Calculated properties

[SCAN] MnO (space group R-3m), -2% uniaxial strain along [11-20]: net moment = 0.0 μB per atom
[DFT-PBEsol] Ta2CaSrO6 (space group I-42m), biaxial ε_∥ = +3%, (110) plane: volume = 13 Å³ per atom
[revTPSS] Al2LuYO6 (space group P-3m1): hole mass (harmonic mean over directions) = 1.150 m_e
[SevenNet-l3i5 (machine-learned potential)] ordered Hf0.2Ti0.8N (space group R-3m), +1.5% uniaxial strain parallel to [11-20]: volume = 10 Å³ per atom
[SevenNet-0 (machine-learned potential)] Cu2TiSnO6 (space group R3): lowest optical phonon at the zone centre (negative if imaginary) = 68.68 cm⁻¹
[SevenNet-0+D3(BJ) (machine-learned potential)] rhombohedral barium titanate: volume = 13 Å³ per atom [expt.: volume 12.84 Å³/atom (diffraction)]
[DFT (LDA)] Al2NP (space group P-6m2) (remark: doubtful: the cell is unstable against strain in DFT): elastic constant C11 = 137.0 GPa, elastic constant C12 = 255.0 GPa, elastic constant C13 = 34.25 GPa, elastic constant C33 = 72.16 GPa, elastic constant C44 = 11.52 GPa
[PET-OMat-S (machine-learned potential)] Cu2O (space group Pn-3m), +3% uniaxial strain along [111], other dimensions held: energy relative to the unstrained cell = 3.530 meV/atom, uniaxial stress, positive in tension = 2.738 GPa
[DFT-PBEsol] GaBP2 (space group R3m), -0.5% uniaxial strain parallel to [0001]: mean transverse strain = 0.093 %
[SevenNet-l3i5 (machine-learned potential)] AgCsO (space group I4/mmm), I4/m symmetry prior to optimization: energy of formation = -0.8 eV per atom
[EAM (force field)] WPt (space group Pmma), -1% biaxial strain in the (100) plane: energy relative to the unstrained cell = 3.018 meV/atom, mean in-plane stress, positive in tension = -2.920 GPa
[DFT-PBE] AlInAsSb (space group R3m), biaxial ε_∥ = -1.2%, (0001) plane: strain normal to the (0001) plane = 0.620 %